{"compound": "Cl6CsHgIn", "space_group": "P312", "method": "PET-MAD-S 1.6 (machine-learned potential)", "mean atomic volume [Å^3/atom]": 34.4}
{"compound": "Zr2PbAsTe2", "space_group": "P-4m2", "method": "rVV10", "mean atomic volume [Å^3/atom]": 25.0}
{"compound": "Hf2In6LaZn3", "space_group": "C2/m", "method": "rev-vdW-DF2", "mean atomic volume [Å^3/atom]": 21.4}
{"compound": "AgHfMgZr", "space_group": "P4mm", "method": "PET-OMat-S (machine-learned potential)", "mean atomic volume [Å^3/atom]": 21.2}
{"compound": "BGa5InSb7", "space_group": "R3m", "method": "GAM", "mean atomic volume [Å^3/atom]": 30.5}
{"compound": "CaCd2Cs2S4", "space_group": "C2/m", "system": "uniaxially strained by -1.2% along [100]", "method": "MACE-MPA-0 (machine-learned potential)", "mean atomic volume [Å^3/atom]": 30.1}
{"compound": "Ag2Zn", "space_group": "Fmmm", "method": "r2SCAN meta-GGA", "mean atomic volume [Å^3/atom]": 16.1}
{"compound": "Cu3Si", "space_group": "P63/mmc", "method": "MS-B86bl", "mean atomic volume [Å^3/atom]": 11.6}
{"compound": "STe2Zn3", "space_group": "Imm2", "method": "HISS", "mean atomic volume [Å^3/atom]": 25.2}
{"compound": "AuBiOTe", "space_group": "Cmme", "system": "pressure: 3 GPa", "method": "r2SCAN meta-GGA", "mean atomic volume [Å^3/atom]": 21.1}
{"compound": "Cs2KBr3", "space_group": "P-3m1", "method": "DFT-LDA", "mean atomic volume [Å^3/atom]": 39.4}
{"compound": "K2CoF2Br2", "space_group": "C2/m", "method": "DFT (PBEsol)", "mean atomic volume [Å^3/atom]": 22.0}
{"compound": "InPdSrZn2", "space_group": "Imm2", "method": "HSE06 hybrid DFT", "mean atomic volume [Å^3/atom]": 22.4}
{"compound": "Ag3BaYZn", "space_group": "Cc", "method": "PET-OMat-S (machine-learned potential)", "mean atomic volume [Å^3/atom]": 25.8}
{"compound": "CdMg2Te4Zn", "space_group": "Cm", "system": "uniaxially strained by -0.75% along [010]", "method": "DFT (PBEsol)", "mean atomic volume [Å^3/atom]": 32.1}
{"compound": "Ag4Au2NbS8Ta", "space_group": "P-4m2", "method": "r²SCAN+SOC", "mean atomic volume [Å^3/atom]": 27.1}
{"compound": "Ru3Si4W", "space_group": "R3", "method": "HSE06 hybrid DFT", "mean atomic volume [Å^3/atom]": 13.2}
{"compound": "C4CaN4S4Sr", "space_group": "C2", "method": "PET-OMAD-S (machine-learned potential)", "mean atomic volume [Å^3/atom]": 17.7}
{"compound": "Se2Sn", "space_group": "Fdd2", "method": "DFT (PBEsol)", "mean atomic volume [Å^3/atom]": 33.7, "experimental value": "Se2Sn (P-3m1): volume = 25.64 Å³/atom (diffraction)"}
{"compound": "Bi2BrISe2", "space_group": "Pm", "system": "uniaxially strained by +1.6% along [001]", "method": "DFT-LDA", "mean atomic volume [Å^3/atom]": 31.5}
{"compound": "PdRu3Y4", "space_group": "P4/mmm", "method": "DFT-LDA", "mean atomic volume [Å^3/atom]": 18.7}
{"compound": "Hg2CuTi-type CoGeTi2", "method": "WC", "mean atomic volume [Å^3/atom]": 13.7}
{"compound": "L12 Ir3Ti", "space_group": "Pm-3m", "system": "+2% (111) biaxial strain", "method": "r2SCAN meta-GGA", "mean atomic volume [Å^3/atom]": 14.7, "experimental value": "unstrained Ir3Ti (Pm-3m): volume = 14.21 Å³/atom (diffraction)"}
{"compound": "AgAl6CuW4", "space_group": "C2/m", "method": "r²SCAN+rVV10", "mean atomic volume [Å^3/atom]": 14.8}
{"compound": "HfSSe", "space_group": "P3m1", "system": "pressure: 1 GPa", "method": "r²SCAN+D3(BJ)", "mean atomic volume [Å^3/atom]": 23.1}
{"compound": "CSi6Sn", "space_group": "P-42m", "system": "-2.4% (001) biaxial strain", "method": "HSEsol", "mean atomic volume [Å^3/atom]": 17.8}
{"compound": "Al3PSb2", "space_group": "Imm2", "method": "DFT (PBEsol)", "mean atomic volume [Å^3/atom]": 25.9}
{"compound": "Cr3Ru", "space_group": "Immm", "method": "r2SCAN meta-GGA", "mean atomic volume [Å^3/atom]": 12.0}
{"compound": "S5Ti4", "space_group": "I4/m", "method": "DFT-LDA", "mean atomic volume [Å^3/atom]": 15.2}
{"compound": "ordered PbS0.8Te0.2", "space_group": "P3m1", "method": "DFT (PBEsol)", "mean atomic volume [Å^3/atom]": 34.1}
{"compound": "AgCu2SbSe4", "space_group": "I-42m", "method": "PET-MAD-S 1.6 (machine-learned potential)", "mean atomic volume [Å^3/atom]": 24.2}
{"compound": "O4VY", "space_group": "P4/nbm", "method": "DFT-LDA", "mean atomic volume [Å^3/atom]": 11.1, "experimental value": "O4VY (I41/amd): volume = 13.28 Å³/atom (diffraction)"}